crystal; space group; system; functional; remark; V/N [Å^3/atom]; observed
Co1 Mo2 Ni1; P4/mmm, No. 123; -; r2SCAN meta-GGA; doubtful; 12.8; -
LaInGa; P63/mmc; -; PET-OMAD-S (machine-learned potential); -; 25.1; -
Al2 In1; P3̄m1, No. 164; under biaxial strain of -1% in the (0001) plane; DFT (PBEsol); -; 19.2; -
Ag8 Ni1; I4/mmm, No. 139; -; MACE-MPA-0 (machine-learned potential); -; 17.2; -
Mg2 Pb3 Se2 Te3; Immm, No. 71; -; MACE-MPA-0 (machine-learned potential); -; 29.9; -
Au1 Pt4 Tb1; F4̄3m, No. 216; -; PET-OMat-S (machine-learned potential); -; 18.1; -
Nb5Mo3; P4/mmm; at 20 GPa; SevenNet-0 (machine-learned potential); -; 16.1; -
Bi2 Ge2 S5; P3̄m1, No. 164; -; DFT-LDA; -; 21.9; -
Al2 S1 Se2; I4₁md, No. 109; external pressure of 4 GPa; TM; -; 23.4; -
Cl2 Ga1 I2 Y1; P1̄, No. 2; under biaxial strain of -1% in the (001) plane; rVV10; -; 34.8; -
ordered SnS₀.₇₅Te₀.₂₅; Amm2, No. 38; under biaxial strain of +1.6% in the (100) plane; mBEEF; -; 28.0; -
C3H6MoN2O6; P21/m; at 1.5 GPa; r2SCAN+rVV10; -; 9.7; C3H6MoN2O6 (P21/m) at ambient pressure: volume 10.82 Å³/atom (173 K, diffraction)
ordered MoS₀.₅Se₁.₅; Pm, No. 6; -; rev-vdW-DF2; -; 20.3; -
TaZrTi2O8; P422; -; CHGNet 0.3.0 (machine-learned potential); -; 10.6; -
1T-TiS₂; -; -; r2SCAN+rVV10; -; 19.2; volume 18.96 Å³/atom (diffraction)
Au2 Se3 Si1; Cc, No. 9; -; DFT (PBEsol); -; 23.0; -